IrCoGeSi (No. 4)
functional: MACE-MPA-0 (machine-learned potential)
G_VRH: 73.81 GPa
Hill Young's modulus E_H: 188.4 GPa
ν_VRH: 0.276
aggregate compressional wave velocity V_P: 4.630 km/s
polycrystalline shear wave velocity: 2.574 km/s
θ_D^el: 361.9 K

ScSn2SbSe5 (No. 156)
functional: rVV10
formation energy per atom: -0.72 eV atom⁻¹

bcc Fe (Im-3m), (110) surface, 7.9 Å film
functional: DFT (PBEsol)
density of electronic states g(E) within roughly 0.2 eV on either side of the Fermi level: 1.226 states/eV per atom
spin polarization around the Fermi energy: 21.69 %
highest spin magnetic moment among all atomic sites: 2.417 Bohr magnetons

CdMgZn2Se4 (No. 111), neutral Mg-site vacancy, periodic cell with 32 atoms
functional: DFT (PBE)
remark: doubtful: the moment doesn't fit the electron count, so bands are partly filled on this k-mesh
total magnetic moment per cell: 0.886 Bohr magnetons
highest spin magnetic moment among all atomic sites: 0.100 Bohr magnetons

Na2MnCl4 (No. 55), (010) facet, 17.6 Å thick layer
functional: BLYP
remark: doubtful: it includes the strain energy of another functional's geometry
γ_surf: 0.23 J m⁻²

L11 NiCu
functional: optB88-vdW
cell volume per atom: 11.3 Å^3/atom

CdBiO2Br (No. 11), (010) facet, 8.4 Å thick layer
functional: DFT (PBE)
calculated bandgap: 2.88 eV
observed: CdBiO2Br (alloy, I4/mmm): band gap 2.76 eV (nanostructure, diffuse reflectance)

AgAuNi4Sn4 (No. 6), Sn-site As (site 2 of 4), dopant: As, 25%
functional: DFT (r2SCAN)
density of electronic states g(E) within roughly 0.4 eV on either side of the Fermi level: 0.392 states/eV per atom

RuCoIrNiSi8 (Pmm2)
functional: DFT (PBEsol)
cell volume per atom: 13.8 Å^3/atom

Al3P2As (No. 156), (11-20) facet, 7.9 Å thick layer
functional: AM05
remark: doubtful: it includes the strain energy of another functional's geometry
γ_surf: 0.87 J m⁻²

Hf2ZrS5Se (No. 8)
functional: PET-OMat-S+D3(BJ) (machine-learned potential)
compression modulus: 40 GPa

CuGaAsCl (No. 9), (010) facet, 11.8 Å thick layer
functional: DFT (PBE)
electron affinity χ: 3.91 eV

Bi2Sb2SeSTe4, sheet
functional: hybrid DFT (HSE06)
calculated bandgap: 1.11 eV

Mg6SeTe5 (P3m1)
functional: DFT (PBE)
formation energy per atom: -0.93 eV atom⁻¹

Mo3Co3Ge2Si2 (No. 6)
functional: DFT-LDA
density of electronic states g(E) within roughly 0.4 eV on either side of the Fermi level: 0.900 states/eV per atom

In2AlAs3 (No. 119), (100) facet, 4.3 Å thick layer
functional: RPBE+D3
electron affinity χ: 3.55 eV

SrAs (P-62m), (10-10) surface, 21.4 Å film
functional: DFT (PBE)
remark: doubtful
density of electronic states g(E) within roughly 0.2 eV on either side of the Fermi level: 0.143 states/eV per atom

K2AgTaS4 (No. 70), (010) facet, 6.8 Å thick layer
functional: PET-OMat-S (machine-learned potential)
γ_surf: 0.14 J m⁻²

WMoN2 (No. 156), neutral N-site vacancy (site 2 of 4), 32-site supercell, all Δμ = 0 relative to the elemental phases
functional: PET-OMAD-S (machine-learned potential)
defect formation energy: 1.63 eV

PdNi7Ge4Si4 (Pm)
functional: DFT (r2SCAN)
density of electronic states g(E) within roughly 0.4 eV on either side of the Fermi level: 0.287 states/eV per atom

Ge3SnSi2N8 (No. 6)
functional: PET-OMat-S (machine-learned potential)
cell volume per atom: 12.6 Å^3/atom

alpha-Ge, (110) facet, H-capped slab of thickness 10.0 Å
functional: DFT (PBEsol)
nucleus-to-nucleus film thickness excluding hydrogen atoms: 7.951 Å
shortest distance between non-H atoms: 2.441 Å

GaAl5As6 (No. 12), neutral Ga on the Al site (site 2 of 3), 36-site supercell, all Δμ = 0 relative to the elemental phases
functional: PET-OMat-S (machine-learned potential)
defect formation energy: 0.48 eV

zinc blende HgSe, Hg-site Al, dopant: Al, 12.5%
functional: revTPSS
calculated energy separation between the highest filled and lowest empty states: 0.000 eV

Zn2Cd2Se2STe (No. 25)
functional: DFT (PBE)
cell volume per atom: 27.0 Å^3/atom

WMoO6 (No. 129), neutral W on the Mo site, 32-site supercell, all Δμ = 0 relative to the elemental phases
functional: DFT (PBEsol)
remark: doubtful
defect formation energy: -0.99 eV

GeSi3 (No. 63), (110) facet, H-capped slab of thickness 6.3 Å
functional: DFT (r2SCAN)
nucleus-to-nucleus film thickness excluding hydrogen atoms: 3.876 Å
shortest distance between non-H atoms: 2.344 Å

CdCu2 (No. 139), (110) facet, 8.7 Å thick layer
functional: DFT (PBE)
density of electronic states g(E) within roughly 0.2 eV on either side of the Fermi level: 0.336 states/eV per atom

Ge7Si5 (No. 156), Si-site Sb (site 4 of 5), substitution level 1/15
functional: PET-OMat-S (machine-learned potential)
substitutional energy: 0.64 eV

CsCl-type RuAl
functional: DFT-LDA
unit cell dimension a: 2.958 Å
observed: a = 2.992 Å (quoted from Fleischer et al.)

Bi2Te3 (No. 166), 2D sheet, 3-layer slab
functional: HSE06@PBE
VBM depth below vacuum: 5.01 eV
observed: Bi2Te3 (R-3m): ionisation energy 5.3 eV (photoemission threshold)

SnGe2 (No. 164), (11-20) facet, H-capped slab of thickness 4.3 Å
functional: DFT-LDA
remark: doubtful: it includes the strain energy of another functional's geometry
surface energy γ relative to the bulk crystal and gas-phase H2: 0.192 J m⁻²